First-principles data

According to RPBE, K4P2Zn (#20) (remark: doubtful) has a hole eff. mass (directional harmonic avg.) of 4.644 m_0.

According to DFT (PBE), a two-dimensional structure of GeSe (+3% biaxial strain in its plane) has a hole eff. mass (directional harmonic avg.) of 0.374 m_0, a strain energy per atom of 9.927 meV per atom and an avg. in-plane σ_2D (tension > 0) of 1.278 N/m.

According to PBEsol+D3, Al6AsP5 (#156) has a hole eff. mass (directional harmonic avg.) of 0.378 m_0.

According to r2SCAN meta-GGA, Na2CO3 (C2/m) (-0.75% biaxial strain in the (001) plane) (remark: doubtful) has a hole eff. mass (directional harmonic avg.) of 2.907 m_0.

According to r2SCAN+rVV10, GeN4Si2 (#160) has a hole eff. mass (directional harmonic avg.) of 0.849 m_0.

According to r2SCAN meta-GGA, Li2S4SnZn (#82) has a hole eff. mass (directional harmonic avg.) of 0.593 m_0.

According to PBE+D3(BJ), ordered In0.25Al0.75N (#156) (at 15 GPa) has a hole eff. mass (directional harmonic avg.) of 0.769 m_0.

According to r2SCAN+D4, CeO6Th2 (#71) (-0.8% uniaxial strain along [001]) (remark: doubtful) has a hole eff. mass (directional harmonic avg.) of 1.277 m_0.

According to GFN1-xTB (tight binding), ordered WS1.25Se0.75 (#8) has a hole eff. mass (directional harmonic avg.) of 1.276 m_0.

At the DFT (PBEsol) level, ZnSiN2 (P3m1) shows a hole eff. mass (directional harmonic avg.) of 0.619 m_0, a Voigt–Reuss–Hill shear modulus of 94.31 GPa, an aggregate Young's modulus Y (VRH) of 241.6 GPa, an elastic modulus C11 of 319.3 GPa and an elastic modulus C12 of 125.3 GPa.

According to mBJ, H4KN2Na (#6) (at 1.5 GPa) (remark: doubtful) has a hole eff. mass (directional harmonic avg.) of 2.268 m_0.

According to r2SCAN meta-GGA, a two-dimensional structure of ordered MoS1.5Se0.5 (-1.5% uniaxial strain along a shortest lattice vector) (remark: doubtful) has a hole eff. mass (directional harmonic avg.) of 0.574 m_0.

At the PW91 level, AlO3Sc (#127) shows a hole eff. mass (directional harmonic avg.) of 0.694 m_0 and an E − E(R-3c) of 135.9 meV per atom.

At the DFT (PBEsol) level, Dion–Jacobson LaO7RbTa2 (remark: doubtful) shows a hole eff. mass (directional harmonic avg.) of 1.231 m_0.

According to DFT (PBE), Au2AsPO8 (C2) has a hole eff. mass (directional harmonic avg.) of 2.492 m_0.

At the DFT (PBE) level, cubic pyrochlore O7Pb2Ta2 (at 12 GPa) shows a hole eff. mass (directional harmonic avg.) of 1.898 m_0.

At the DFT (PBE) level, ordered Ge0.75Si0.25O2 (#3) (+1% biaxial strain in the (001) plane, other dimensions held) (remark: doubtful) shows a hole eff. mass (directional harmonic avg.) of 0.890 m_0.

According to rSCAN, ordered Ti0.5Zr0.5O2 (#166) has a hole eff. mass (directional harmonic avg.) of 0.725 m_0.

At the DFT-LDA level, a two-dimensional structure of MoS2 (-0.5% uniaxial strain along a shortest lattice vector) (remark: doubtful) shows a hole eff. mass (directional harmonic avg.) of 0.558 m_0.

At the DFT (PBEsol) level, chalcopyrite-type N2NaP (remark: doubtful) shows a hole eff. mass (directional harmonic avg.) of 1.512 m_0.

At the DFT-LDA level, HgZn4S5 (I-4m2) shows a hole eff. mass (directional harmonic avg.) of 0.306 m_0, a Voigt–Reuss–Hill shear modulus of 31.34 GPa, an aggregate Young's modulus Y (VRH) of 83.43 GPa, an elastic modulus C11 of 131.5 GPa and an elastic modulus C12 of 43.24 GPa.

According to rev-vdW-DF2, S3SeSnZr (#156) has a hole eff. mass (directional harmonic avg.) of 0.312 m_0.

At the r2SCAN meta-GGA level, GeHfO8Sn2 (#35) shows a hole eff. mass (directional harmonic avg.) of 1.578 m_0.

At the r2SCAN meta-GGA level, Ge2N8SiZr3 (#6) (remark: doubtful) shows a hole eff. mass (directional harmonic avg.) of 1.465 m_0.

At the DFT (PBE) level, ordered Sn0.75Si0.25O2 (#3) (remark: doubtful) shows a hole eff. mass (directional harmonic avg.) of 2.256 m_0.

According to PBE+D3(BJ), ordered HfS0.5Se1.5 (#164) (P-3m1 order with 25% unlike pairs) (remark: doubtful: the gap is so narrow that the bands may be inverted) has a hole eff. mass (directional harmonic avg.) of 0.263 m_0.

According to r2SCAN meta-GGA, BrIKRb (#123) (+3.6% biaxial strain in the (001) plane) has a hole eff. mass (directional harmonic avg.) of 1.508 m_0.

According to DFT (PBE), O4SiZr (#44) (+3.6% shear strain between [100] and [001]) (remark: doubtful) has a hole eff. mass (directional harmonic avg.) of 2.946 m_0.

At the DFT-LDA level, C2CaO6Sr (#26) (+2.25% biaxial strain in the (001) plane, other dimensions held) (remark: doubtful) shows a hole eff. mass (directional harmonic avg.) of 3.876 m_0.

According to DFT (PBEsol), CaHf2O6Pb (#99) (remark: doubtful) has a hole eff. mass (directional harmonic avg.) of 1.691 m_0.

At the RPBE level, Se2Si (#72) (on the lattice of SiS2) shows a hole eff. mass (directional harmonic avg.) of 1.065 m_0.

At the r2SCAN+D4 level, CuInSe2 (#194) shows a hole eff. mass (directional harmonic avg.) of 0.657 m_0, a Voigt–Reuss–Hill shear modulus of 9.29 GPa, an aggregate Young's modulus Y (VRH) of 26.42 GPa, an elastic modulus C11 of 66.82 GPa and an elastic modulus C12 of 32.23 GPa. As measured, CuInSe2 (I-42d) has a shear modulus of 21.81 GPa (polycrystal, 295 K, from pulse-echo speeds of sound) and a Young's modulus of 58.94 GPa (polycrystal, 295 K, from pulse-echo speeds of sound). As measured, CuInSe2 (chalcopyrite, I-42d) has a hole mass of 0.71 m_e (300 K).